First-principles data

AgMgZnF7 (space group P1) | r2SCAN meta-GGA | formation energy: -2.37 eV per atom
perovskite CdCsF3 | HSE06 hybrid DFT | magnetic moment: 0.00 μB per atom
Mg3Zr5 (space group I4/mmm) | r2SCAN meta-GGA | magnetic moment: 0.00 μB per atom
K4V5O14 (space group C2) | r2SCAN meta-GGA (remark: the magnetic order is undecided) | largest atomic moment: 0.61 μB | magnetisation: 0.03 T
FeLiO3 (space group R3c) | a test of r²SCAN+U's magnetic order (no splitting calculated) | mean altermagnetic splitting in HSE06: 0.000 eV
orthorhombic perovskite BaS3Zr | r²SCAN+rVV10 | shear modulus: 37 GPa | Young's modulus: 95 GPa; vs experimental value: Young's modulus 84.2 GPa (single crystal, nanoindentation)
YPtGe (space group Pnma) | GGA-PBE | density: 10.03 g/cm³ | energy above competing phases: -140 meV/atom | cohesive energy: 5.63 eV/atom | states at Fermi level: 0.43 per eV per atom
K4PdSn4 (space group C2/c) | r2SCAN meta-GGA | formation energy: -0.41 eV per atom
La3SbTe3 (space group R3c) | r²SCAN+rVV10 | formation energy: -1.80 eV per atom
Al2GaLi3O6 (space group C2/m) | r2SCAN meta-GGA | volume: 8.3 Å³ per atom
LuPdTe (space group F-43m) | r2SCAN meta-GGA | density: 9.61 g/cm³ | energy above competing phases: 394 meV/atom | cohesive energy: 4.45 eV/atom | states at Fermi level: 0.63 per eV per atom
cubic Li3Sb | GGA-PBE | formation energy: -0.64 eV per atom
B4CrNi3 (space group Cmc21) | r2SCAN meta-GGA | bulk modulus: 258 GPa
RaBr2 (space group P42/mnm) | r²SCAN+rVV10 | formation energy: -2.34 eV per atom
BaSi2 (space group P6/mmm) | r2SCAN meta-GGA | magnetic moment: 0.00 μB per atom
Sr7Cr2O11 (space group I4/mmm) | r²SCAN+U | magnetic moment: 0.00 μB per atom
CCaMg (space group P4/nmm) | r2SCAN meta-GGA | magnetic moment: 0.00 μB per atom
Hf2Fe3Zn (space group P63/mmc) | r2SCAN meta-GGA | largest atomic moment: 2.37 μB | magnetisation: 0.00 T | size of the spin polarisation at Fermi level: 0.0 % | lead of parallel spins over the best other order: -37.2 meV per magnetic atom
Cl6CuLiRb2 (space group Pnnm) | r²SCAN+rVV10 | formation energy: -1.64 eV per atom
HfN2Zn (space group P3m1) | HSE06 hybrid DFT | magnetic moment: 0.00 μB per atom
NiO4Ta (space group P2/c) | r²SCAN+U | magnetic moment: 0.17 μB per atom
MnO (space group Iba2) | r²SCAN+U | volume: 13.9 Å³ per atom; vs experimental value: MnO (Fm-3m): volume 10.96 Å³/atom (diffraction)
O8Re2Sr (space group I4/m) | optB86b-vdW | volume: 20.4 Å³ per atom
AlFe2IrRu (space group I4mm) | r2SCAN meta-GGA | largest atomic moment: 3.16 μB | magnetisation: 0.00 T | size of the spin polarisation at Fermi level: 0.0 % | lead of parallel spins over the best other order: -7 meV per magnetic atom